DFT results

At the r2SCAN+rVV10 level, a (110) slab of TiVCN [P4/mmm] (4.1 Å thick film) shows a workfunction of 3.29 eV.
At the DFT (PBEsol) level, a (11-20) slab of In2PSb [R3m] (6.6 Å thick film) shows an E_vac − E_CBM of 4.60 eV.
At the DFT (PBE) level, a substitutional Ni atom in elemental iron [I4/mmm] (6.25% Ni-doped, under +3% (001) epitaxial strain) shows an a of 2.914 Å, a unit-cell edge length c of 2.777 Å, an average distance from the impurity site to the 14 nearest atoms of 2.654 Å and a volume change per atom of 1.017 %.
At the DFT (PBE) level, the (010) surface of HfZrSe4 [P21/m] (7.9 Å film) shows a VBM depth below vacuum of 5.21 eV.
At the PET-OMat-S (machine-learned potential) level, GeSi2 [C2/m] shows a ΔEf of 0.02 eV atom⁻¹.
At the DFT (PBE) level, Ti-site W in HfTi2C3 [P-3m1] (12.5% W substitution) shows an average DOS within approximately ±0.4 eV of the Fermi level of 0.222 states/eV per atom.
According to rev-vdW-DF2, a sheet of HfTaS2Te2 [P2/m] (1 ML) has a ΔEf of -0.90 eV atom⁻¹.
According to DFT (PBEsol), a (110) slab of cadmium monoxide [F-43m] (7.2 Å thick film) has a calculated electronic band gap of 0.60 eV. In the lab, bulk CdO (phase not stated) shows an optical gap of 2.1 eV (table mostly from optical gaps).
At the DFT (PBE) level, Si-site Ni in tetragonal tungsten silicide (on 1 of 18 sublattice sites) shows an a of 3.213 Å, a unit-cell edge length c of 7.944 Å, an average distance from the impurity site to the 10 nearest atoms of 2.599 Å and a volume change per atom of -0.087 %.
At the rev-vdW-DF2 level, a sheet of GeBi2Te4 [R-3m] (N = 2 layers) shows a mean distance to the closest neighbouring atom of 3.037 Å, a thickness t measured between outermost atomic centres of 25.00 Å and an average layer spacing d_avg of 13.97 Å.
At the LAK level, Ta-site W (next to 3 Ag, 3 Cu and 6 Ta) in Ta2AgCu3 [P3m1] (25% W substitution) shows an average DOS within approximately ±0.4 eV of the Fermi level of 0.521 states/eV per atom.
According to DFT-LDA, hafnium(IV) chloride [P2/c] has a V/N of 24.3 Å³ per atom. When it is measured, the volume is 27.35 Å³/atom (diffraction).